{"compound": "SnPb3S4", "space_group": "Cmmm", "system": "at 6 GPa", "method": "GGA-PBE", "volume [Å³ per atom]": 24}
{"compound": "Pd2GeSi", "space_group": "C222, orthorhombic", "method": "GGA-PBEsol", "density [g/cm³]": 8.619, "mean distance to the nearest neighbour [Å]": 2.493, "lattice constant a [Å]": 3.060, "lattice constant b [Å]": 8.222, "lattice constant c [Å]": 4.803, "mean distance from the Pd site to its 6 nearest neighbours [Å]": 2.599}
{"compound": "BeGeAs2", "space_group": "R3m, rhombohedral", "method": "PET-MAD-S 1.6 (machine-learned potential)", "bulk modulus [GPa]": 67}
{"compound": "Cr2MnFe", "space_group": "P4/mmm, tetragonal", "method": "PET-OMat-S (machine-learned potential)", "lowest optical phonon at the zone centre (negative if imaginary) [cm⁻¹]": 119.3}
{"compound": "Pb3Zn2S3Se2", "space_group": "R3m", "system": "on the lattice of Cd3Zn2S3Se2", "method": "DFT-LDA", "remark": "doubtful: a control may not isolate what it is meant to, or may not be quite as described", "mean electron effective mass [electron masses]": 0.61}
{"compound": "SnSiO4", "space_group": "Cmmm, orthorhombic", "method": "PBEsol+U", "computed band gap [eV]": 2.1}
{"compound": "CaMnF4", "space_group": "I4/mcm, tetragonal", "method": "GGA-PBE", "largest spin moment on one atom [μB]": 4.931}
{"compound": "LiBrF", "space_group": "I4/mmm", "method": "HSE03", "computed band gap [eV]": 1.2}
{"compound": "SnPtS2Se2", "system": "two-dimensional structure, +0.8% equibiaxial in-plane strain", "method": "HSE", "remark": "doubtful: the k-points may have missed a band edge, or a crossing of bands", "computed band gap [eV]": 1.6}
{"compound": "Pb2ZrFeO6", "space_group": "Fm-3m", "method": "r²SCAN", "density of states within about 0.2 eV of the Fermi level [states/eV per atom]": 0.386, "spin polarisation near the Fermi level [%]": -99.99, "largest spin moment on one atom [μB]": 1.704}
{"compound": "Gd9Nb4As", "space_group": "P6_3/mmc, hexagonal", "method": "PBE+U", "net magnetic moment [μB per atom]": 5.2}
{"compound": "fcc iridium", "method": "r2SCAN+rVV10", "bulk modulus [GPa]": 390, "expt.": "bulk modulus 339 GPa (fcc, high-pressure powder XRD)"}
{"compound": "Na4ReN2S", "space_group": "P4/mmm, tetragonal", "method": "r²SCAN", "volume [Å³ per atom]": 17}
{"compound": "WVTe4", "system": "two-dimensional structure, lattice fixed to that of WMoTe4", "method": "HSEsol", "net magnetic moment [μB per atom]": 0.2}
{"compound": "Pb2MnSb6O18", "space_group": "R3m, rhombohedral", "method": "r²SCAN", "net magnetic moment [μB per atom]": 0.2}
{"compound": "Sr3ZrTiRuO9", "space_group": "P3m1, trigonal", "method": "GGA-PBEsol", "largest spin moment on one atom [μB]": 1.027}